Compound & Symmetry & System & Functional & Remark & Computed E_g^dir [eV] & observed \\
\hline
Al5C3N & P63/mmc & +2% uniaxial strain along [0001], other dimensions held & PBE0@PBE & - & 3.824 & - \\
Y2CdSe4 & Fd-3m & at 0.5 GPa & DFT (LDA) & - & 0.376 & - \\
Si6GeC5 & P31m & - & PBE0@PBE & - & 2.931 & - \\
orthorhombic Ag2 F12 Hf1 Mo1 & Cmmm, no. 65 & +2% strain along [010], no Poisson relaxation & PBE0 & doubtful: the step to a band edge, which was taken from another method's bands, may not hold here & 1.519 & - \\
orthorhombic Hf1 O8 Si1 Sn1 Zr1 & Pmmm, no. 47 & sheared by +6.75% between the [010] and [100] axes & HSE06@PBE & - & 3.620 & - \\
hexagonal trirubidium antimonide & - & - & rSCAN & - & 0.539 & Rb3Sb (cubic, Li3Bi type, Fm-3m): band gap = 1.0 eV (p-type) \\
Zn3InGaO6 & R3m & - & HSE03 & - & 2.571 & - \\
monoclinic ordered W₀.₅Mo₀.₅O₃ & P2₁/m, no. 11 & 8 GPa & DFT-PBEsol & doubtful: the gap is so narrow that the bands may be crossed or inverted & 0.037 & - \\
tetragonal Ag1 Bi1 Br5 Cs2 I1 & I4mm, no. 107 & 2 GPa & DFT-PBE & - & 2.115 & - \\
2H-SiC & P63mc & started as wurtzite & GW (G0W0 from PBE) & - & 4.957 & SiC (cubic, F-43m): smallest direct gap = 6.0 eV (300 K) \\
high quartz (silicon(IV) oxide) & - & - & DFT-HSE06 & - & 7.439 & SiO2 (P42/mnm): optical gap = 8.75 eV (single crystal, 290 K, optical absorption threshold) \\
rhombohedral MnPSe₃ (manganese selenophosphate) & R3̄, no. 148 & 2 GPa & DFT (LDA) & - & 0.726 & MnPSe3 (R-3) at ambient pressure: band gap = 2.29 eV (295 K, optical transmission) \\
rhombohedral Ba1 Cd1 Cl2 F2 & R3̄m, no. 166 & lattice fixed to that of BaHgF₂Cl₂ & DFT-PBE & - & 2.708 & - \\
trigonal S1 Se1 W1 & P3̄m1, no. 164 & (0001) in-plane biaxial strain of +2% & DFT-r2SCAN & - & 1.039 & S1 Se1 W1 (alloy, P63/mmc): optical gap = 1.77 eV (1 layer, micro-photoluminescence peak) \\
orthorhombic Mg2 S3 Se1 Zn2 & Amm2, no. 38 & - & HSE06@PBE & - & 3.104 & - \\
monoclinic Hf2 S7 Se1 Sn2 & Cm, no. 8 & - & PBE0 & - & 1.752 & - \\
tetragonal ordered Ge₀.₂₅Si₀.₇₅ & P4̄m2, no. 115 & (100) in-plane biaxial strain of +1.5% & GW (G0W0 from PBEsol) & - & 0.977 & - \\
cubic Ag2 Br6 Se1 & Fm3̄m, no. 225 & - & PBE+D3(BJ) & - & 0.953 & - \\
Rb2Ca2AsSb & P4mm & +0.5% biaxial strain in the (001) plane & HSE06@PBE & - & 2.143 & - \\
cubic zirconium(IV) oxide & Fm3̄m, no. 225 & - & WC & - & 3.827 & ZrO2 (monoclinic, P21/c): smallest direct gap = 5.3 eV (electron energy loss spectroscopy) \\
Cu3AsS4 & Pmn21 & +1% biaxial strain in the (001) plane & DFT-HSE06 & - & 0.622 & unstrained Cu3AsS4 (Pmn21): smallest direct gap = 1.44 eV (optical and photocurrent spectra) \\
rhombohedral In1 N5 Sc3 Y1 & R3m, no. 160 & (0001) in-plane biaxial strain of +2.4% & DFT-PBEsol & - & 1.375 & - \\
tetragonal Ba2 Hf1 O6 Pb1 & P4/mmm, no. 123 & 2.5 GPa & DFT-HSE06 & - & 2.231 & - \\
trigonal ordered Cd₀.₅Zn₀.₅O & P3m1, no. 156 & (0001) in-plane biaxial strain of -1.5% & PBE+D3(BJ) & doubtful: the gap is so narrow that the bands may be crossed or inverted & 0.044 & - \\